First-principles data

Compound  Symmetry  System  Functional  Remark  Result  experiment
KRb3Ta4O12  Cm  -  SevenNet-l3i5 (machine-learned potential)  -  E_f -2.6 eV per atom  -
antimony telluride (Sb2Te3)  Pnma  two-dimensional crystal, 1 layer  PBE+D3(BJ)  -  theoretical bandgap energy 0.8 eV  bulk Sb2Te3 (rhombohedral, R-3m): band gap = 0.3 eV
chalcopyrite zinc germanium arsenide  -  neutral vacancy on the germanium sublattice, 32-atom cell, from the pure elements  PBEsol  -  E_f 2.9 eV  -
LiBeAs(100) slab  P4/nmm  11.3 Å film  PBE  -  ionisation energy 4.2 eV  -
MoSeTe  P63mc  two-dimensional crystal, 3 layers  LDA  doubtful  ionisation energy 5.7 eV  -
Ta3Sb  Pm-3n  -  SevenNet-0 (machine-learned potential)  -  bulk modulus B 219 GPa  -
1T-hafnium disulfide  P-3m1  two-dimensional crystal, 5 layers  PBE0@PBE  -  electron affinity 4.6 eV  -
HfZrGe2O8  I-4m2  -  HSE06@PBE  -  theoretical bandgap energy 6.0 eV  -
ordered Na0.25Li0.75C  Pmm2  -  PBE  -  a-axis lattice constant 3.813 Å; unit-cell edge length b 4.979 Å; length of lattice vector c 5.683 Å  -
CSi5  C2/m  -  PBE  -  average bond length from C to its 4 closest atoms 2.018 Å  -
rhombohedral nickel carbide  -  -  PBEsol  -  a-axis lattice constant 4.531 Å; length of lattice vector c 12.80 Å  a = 4.553, c = 12.92 Å
GdYAl2O6  R32  -  HSEsol  -  magnetic moment per atom 0.7 μB/atom  -
Mg2SnO4  Pbam  (100) surface, 7.8 Å film  rigid-ion Morse (force field)  -  surface energy σ 1.7 J m-2  -
TaW2MoSe8  Pmm2  neutral Se vacancy (site 3 of 4), 24-atom cell, from the pure elements  optB88-vdW  doubtful: it includes the strain energy of another functional's geometry  E_f 2.5 eV  -
TaNi2  I4/mmm  -  EAM (force field)  doubtful: it relaxed to a cell whose proportions differ from the given one's by over 8%  average volume per atom 13 Å³ per atom  volume = 13.11 Å³/atom (diffraction)
MoCrO5S  Pm  -  r2SCAN+rVV10  doubtful  conduction-band effective mass 4.52 m0  -
ordered AlP0.5As0.5(11-20) slab  R3m  7.9 Å film  revPBE+D3(BJ)  -  electron affinity 4.1 eV  -
CoNiSi4  Fddd  neutral vacancy on the nickel sublattice, 24-atom cell  PBE  -  mean outward relaxation of the nearest neighbours around the defect -0.095 Å; largest displacement of a host atom 0.112 Å  -
InAlSb2  P3m1  neutral In vacancy, 36-atom cell  PBEsol  doubtful  net spin magnetisation per cell 0.116 Bohr magnetons; largest on-site spin moment 0.013 Bohr magnetons  -
RhPb2  I4/mcm  (101) surface, 6.6 Å film  PBE  -  WF 3.9 eV  -
KFe2As2  I4/mmm  -  PBE  -  near-Fermi-level density of states (DOS, window half-width ≈ 0.2 eV) 0.806 states/eV per atom; spin polarization near the Fermi level -63.90 %; largest on-site spin moment 0.903 Bohr magnetons  -
MgBe3O4(010) slab  Cm  7.1 Å film  HSE06@PBE  -  electron affinity 1.6 eV  -
InSbSe3  R3m  two-dimensional crystal, 2 layers  HSE06  -  theoretical lowest direct bandgap 1.121 eV  bulk InSbSe3 (Pnma): band gap = 0.92 eV (optical measurement)
CuInTe2  C2/m  (010) surface, 4.1 Å film  PBE  -  electron affinity 3.7 eV  -
Zr3WCo2Si3  Amm2  -  PW91  -  near-Fermi-level density of states (DOS, window half-width ≈ 0.4 eV) 0.577 states/eV per atom  -
Li2TaNbO6  R3  -  PBE  -  hole effective mass m_h* harmonically averaged over directions 1.937 m0  -
CoAg(11-20) slab  R-3m  8.1 Å film  PBE  -  mean nearest-neighbour distance 2.507 Å; separation of the film's two opposite outermost atomic planes 7.124 Å; shortest interatomic contact 2.292 Å  -
BaBiS2F  -  sheet  PBEsol  -  electron affinity 4.4 eV  -
Bi2Te2Se  -  two-dimensional crystal  PBEsol  doubtful  ionisation energy 5.9 eV  -
YCo2B2  I4/mmm  -  r²SCAN  -  near-Fermi-level density of states (DOS, window half-width ≈ 0.2 eV) 0.318 states/eV per atom  -
AuNiO2  P-4m2  -  PBEsol  -  near-Fermi-level density of states (DOS, window half-width ≈ 0.4 eV) 0.615 states/eV per atom  -
MgNb2O5(001) slab  Cmcm  4.9 Å film  PBEsol  -  surface energy σ 0.7 J m-2  -